Calculated properties

Formula & Space group & System & lab value & Functional & Remark & Result \\
\hline
tetragonal MgGeO$_2$ & P4mm & at 1.5 GPa & - & GLLB-SC & - & direction-averaged hole mass m$_h$ (harmonic mean) 1.747 m_e \\
tetragonal AuInO & P-42m & - & - & PBEsol & - & density of states within about 0.4 eV of the Fermi energy 0.212 states/eV per atom \\
monoclinic InCu$_2$ScO$_4$ & C2/m & -1.5% biaxial strain in the (010) plane & - & PBEsol & - & strain-induced change in total energy 6.067 meV per atom; avg. in-plane stress (+ = tension) -4.606 GPa \\
Mg4H2O5 & P-3m1 & - & - & GW (G0W0 from PBE) & - & calculated minimum direct band gap 6.947 eV \\
monoclinic Ge$_5$Si$_7$ & Cm & - & - & GFN1-xTB (tight binding) & - & polycrystalline shear wave velocity 3.481 km/s; Debye temperature from elastic constants 406.3 K \\
cubic SnCuNi$_2$ & F-43m & - & SnCuNi2 (Fm-3m): volume = 13.05 Å³/atom (diffraction) & PBEsol & - & volume per atom 13 A^3/atom \\
hexagonal WPF & P-6m2 & at 1 GPa & - & LDA & - & volume per atom 14 A^3/atom \\
rhombohedral ScIn$_3$O$_6$ & R3 & - & - & HSE06 & - & calculated energy gap 3.5 eV \\
hexagonal Hf$_2$N$_2$S & P6$_3$/mmc & - & - & r²SCAN & - & incompressibility 180 GPa \\
cubic InCu$_3$ & Pm-3m & - & - & PET-MAD-S 1.6 (machine-learned potential) & - & v$_L$ (polycrystal) 4.368 km/s; polycrystalline shear wave velocity 2.235 km/s; Debye temperature from elastic constants 310.4 K \\
rhombohedral ZrGa$_2$BaO$_6$ & R32 & - & - & MACE-MPA-0 (machine-learned potential) & - & volume per atom 12 A^3/atom \\
Li2O & Fm-3m & at 8 GPa & Li2O (Fm-3m) at ambient pressure: optical gap = 6.6 eV (optical absorption) & HSE06@PBE & - & calculated energy gap 6.8 eV \\
orthorhombic Co$_3$Fe$_4$Mn & Cmm2 & +0.75% biaxial strain in the (001) plane & - & MEAM (force field) & - & volume per atom 12 A^3/atom \\
Sn2AsBr & Amm2, #38 & - & - & rev-vdW-DF2 & doubtful & density of states within about 0.2 eV of the Fermi energy 0.141 states/eV per atom \\
orthorhombic Al$_5$WTi$_2$ & Pmm2 & -2% biaxial strain in the (001) plane & - & EAM (force field) & - & volume per atom 17 A^3/atom \\
CdZn2In2O6 & R3m & - & - & PBEsol & - & calculated minimum direct band gap 0.361 eV \\